{"compound": "Se1 Te1 Zn2", "space_group": "R3m", "system": "-3% isotropic strain within the (0001) plane", "method": "HSE06@PBE", "calculated band gap E_g [eV]": 1.22, "observed": "unstrained ZnSe0.5Te0.5 (alloy, F-43m): band gap 2.3 eV"}
{"compound": "Li1 Lu2 Na1 O4", "space_group": "I-4m2", "method": "DFT (PBEsol)", "mean atomic volume [Å³ per atom]": 11.9}
{"compound": "Ba3 O9 Sr1 Ta2", "space_group": "P-3m1", "system": "-2% isotropic strain within the (11-20) plane", "method": "AM05", "average electron effective mass [m_0]": 0.66}
{"compound": "O9 Pd2 V3", "space_group": "Cc", "method": "PBE+U", "largest local spin magnetic moment μ_spin [Bohr magnetons]": 1.020}
{"compound": "Co1 Mo2 Ru1 Ta4", "space_group": "R-3m", "method": "DFT (PBE)", "D(E) averaged from about 0.2 eV below to about 0.2 eV above E_F [states/eV per atom]": 0.478, "spin polarisation of the electronic states near the Fermi level [%]": 45.21, "largest local spin magnetic moment μ_spin [Bohr magnetons]": 1.092}
{"compound": "O6 Re1 W1", "space_group": "P4/mmm", "system": "(001) biaxial strain, ε_∥ = -3.6%, ε_⊥ = 0", "method": "SevenNet-0 (machine-learned potential)", "strain energy E_s [meV atom⁻¹]": 84.31, "mean in-plane normal stress in the tension-positive convention [GPa]": -29.77}
{"compound": "N5 Nb4 Ta1", "space_group": "R-3m", "system": "external pressure of 6 GPa", "method": "DFT (PBE)", "mean atomic volume [Å³ per atom]": 10.6}
{"compound": "C11b Cr2Al", "space_group": "I4/mmm", "method": "RPBE", "mean atomic volume [Å³ per atom]": 12.9}
{"compound": "As3 B2 In1", "space_group": "P-6m2", "method": "PBE+D3(BJ)", "mean atomic volume [Å³ per atom]": 18.3}
{"compound": "Ga1 In2 Sb3", "space_group": "I-4m2", "system": "+2% isotropic strain within the (001) plane", "method": "DFT (PBE)", "lattice parameter a [Å]": 4.688, "length of lattice vector c [Å]": 19.10, "density ρ [g/cm³]": 5.260, "avg. NN distance r_NN [Å]": 2.815, "shortest In–neighbor distance in the first coordination shell [Å]": 2.870, "largest In–ligand distance in the first coordination shell [Å]": 2.873}
{"compound": "Ba1 Ca1 Mn2 O6", "space_group": "Fm-3m", "method": "DFT (PBEsol)", "remark": "not the ground state", "largest local spin magnetic moment μ_spin [Bohr magnetons]": 2.664}
{"compound": "Cd1 F3 H1 Mg1", "space_group": "Cmcm", "system": "at the lattice parameters of MgZnHF3", "method": "HSE03", "calculated band gap E_g [eV]": 6.43}
{"compound": "α-Zr", "space_group": "P63/mmc", "method": "DFT (PBEsol)", "mean atomic volume [Å³ per atom]": 22.5, "observed": "volume 23.28 Å³/atom (diffraction)"}
{"compound": "Bi1 Sb1 Te3", "system": "2D form, biaxial in-plane strain ε = -0.5%", "method": "LDA (VWN)", "calculated band gap E_g [eV]": 0.76}
{"compound": "In2GaAsSb2", "space_group": "C2", "system": "C2 order with 56% unlike pairs", "method": "DFT (PBEsol)", "formation energy [eV per atom]": 0.01}
{"compound": "InGa2P3", "space_group": "P3m1", "system": "-3% uniaxial strain along [0001]", "method": "DFT (PBEsol)", "strain energy E_s [meV atom⁻¹]": 8.784, "tension-positive uniaxial stress [GPa]": -4.271}